compound  space group  case  method  result  experiment
RbCrF$_6$  R$\bar{3}$  -  r2SCAN+U  enthalpy of formation -2.62 eV atom⁻¹  -
Na$_2$(OH)I  Cmcm  -  GGA-PBE  enthalpy of formation -1.28 eV atom⁻¹  -
Hg$_4$O$_2$BrF  Cc  start: r²SCAN  G0W0 from r2SCAN  minimum direct G0W0 band gap (r2SCAN starting point) 2.92 eV; energy difference between the lowest direct and fundamental quasiparticle gaps (G₀W₀, r²SCAN starting point) 0.08 eV  -
NaMn$_4$AsSe$_3$  P1  -  r2SCAN+rVV10  V/N 24.6 Å^3/atom  -
NaBiMgIrO$_6$  R3  -  r²SCAN  magnetization M 0.00 Bohr magnetons per atom  -
Ca2CuAs2  P63/mmc  -  r²SCAN  enthalpy of formation -1.00 eV atom⁻¹  -
LiVN$_2$  P4/nmm  -  HSE  calculated E$_{gap}$ 0.80 eV  -
TiVCrB$_2$  P4$_2$/mnm  -  r²SCAN  magnetization M 0.00 Bohr magnetons per atom  -
Tl$_2$Cu$_2$MgO$_4$  I4/mmm  -  r2SCAN+rVV10  enthalpy of formation -1.10 eV atom⁻¹  -
Mg$_3$Ag  Pm$\bar{3}$m  -  r²SCAN  magnetization M 0.00 Bohr magnetons per atom  -
CaIrP  I4$_1$md  -  r²SCAN  theoretical density 7.62 g/cm³; energy above the convex hull of competing phases 62 meV/atom; cohesive energy (E$_{coh}$) 5.27 eV atom⁻¹; DOS at E$_F$ 0.45 per eV per atom  -
Zr$_8$TiO  C2/m  -  r²SCAN  theoretical density 6.34 g/cm³; energy above the convex hull of competing phases 57 meV/atom; cohesive energy (E$_{coh}$) 5.87 eV atom⁻¹; DOS at E$_F$ 0.80 per eV per atom  -
CaFeN$_2$  I$\bar{4}$2d  -  r²SCAN  theoretical density 4.16 g/cm³; energy above the convex hull of competing phases 118 meV/atom; cohesive energy (E$_{coh}$) 4.63 eV atom⁻¹; DOS at E$_F$ 0.31 per eV per atom  -
NiV$_4$S$_8$  P$\bar{1}$  -  r²SCAN  V/N 16.9 Å^3/atom  -
rubidium indium diselenide  C2/c  -  r2SCAN+rVV10  magnetization M 0.00 Bohr magnetons per atom  -
potassium hexafluorohafnate  P4/mnc  -  r2SCAN+rVV10  theoretical density 3.95 g/cm³; energy above the convex hull of competing phases 97 meV/atom; cohesive energy (E$_{coh}$) 5.20 eV atom⁻¹  K2HfF6 (C2/c): density 4.76 g/cm³
LuMnCoSi$_2$  I$\bar{4}$m2  double counting: fixed, kelvin: 600  PBEsol+DMFT at 600 K with a fixed double counting  magnetic-ion contribution to the states at the poorer edge of the DMFT gap (0 if there is no gap or a wide band sets it) 0.0 %  -
cesium strontium chloride  Imma  -  HSE  calculated E$_{gap}$ 6.61 eV  -
BaPt2Al4Sn  P4mm  -  r²SCAN  V/N 21.0 Å^3/atom  -
FeCr$_2$Se$_4$  C2/m  -  r2SCAN+rVV10  enthalpy of formation -0.69 eV atom⁻¹  -
rubidium carbonate  P2$_1$/c  -  r²SCAN  theoretical density 3.55 g/cm³; energy above the convex hull of competing phases -289 meV/atom; cohesive energy (E$_{coh}$) 4.82 eV atom⁻¹  density 3.545 g/cm³
Sr$_2$MgP$_2$  Cmc2$_1$  -  r²SCAN  V/N 26.9 Å^3/atom  -
Ca$_3$BN$_3$  P4/mmm  -  DD-RSH-CAM  calculated E$_{gap}$ 1.76 eV  -
NaLiTe  P6$_3$/mmc  spin polarization neglected  r²SCAN  V/N 24.9 Å^3/atom  NaLiTe (Pnma): volume 25.07 Å³/atom (diffraction)